First-principles data

compound, symmetry, case, lab value, method, volume [Å³/atom]
BaSrHfSnO6, "P4_2/m, tetragonal", -, -, SevenNet-l3i5 (machine-learned potential), 14.3
Ag2InSn, "P4/mmm, tetragonal", +1% (001) biaxial strain, -, PBEsol, 20.6
Li2Ni3TeO8, "R-3m, rhombohedral", -, -, PBE+U, 10.7
Ti2V2Si3Ge, "Pm, monoclinic", "ε_[100] = -2.4%, uniaxial", -, r2SCAN, 14.0
GeSc2SeTe3, "Imm2, orthorhombic", "ε_[001] = +0.75%, uniaxial", -, MACE-MPA-0 (machine-learned potential), 28.8
LuIr3B2, "P6/mmm, hexagonal", -, -, PBEsol, 13.0
CsCl-type KCl, -, -, KCl (Fm-3m): volume = 31.15 Å³/atom (diffraction), PBE, 28.2
ordered Ge0.5Si2.5N4, "Pm, monoclinic", "ε_[010] = -1.5%, uniaxial", -, GFN1-xTB (tight binding), 11.5
Co5Al2Cu, "P3m1, trigonal", -, -, EAM (force field), 12.3
cubic HfO2, "Fm-3m, cubic", pressure: 9 GPa, HfO2 (Fm-3m) at ambient pressure: volume = 11.15 Å³/atom (diffraction), MS2, 10.4
Hf2Ru2AsP, "P-6, hexagonal", +2% (0001) biaxial strain, -, SevenNet-0 (machine-learned potential), 16.0
V5BO9, "Cmc2_1, orthorhombic", -, -, PBE+U, 13.7
zinc-blende GaSb, F-43m, -, -, r2SCAN, 28.8
ordered Hf0.5Zr0.5N, "C2/m, monoclinic", "ε_[001] = +3%, uniaxial", -, PBE, 12.2
YScB2N4, Cm, -, -, r2SCAN, 12.2
HfPtS4, "P2/m, monoclinic", -, -, LDA, 19.1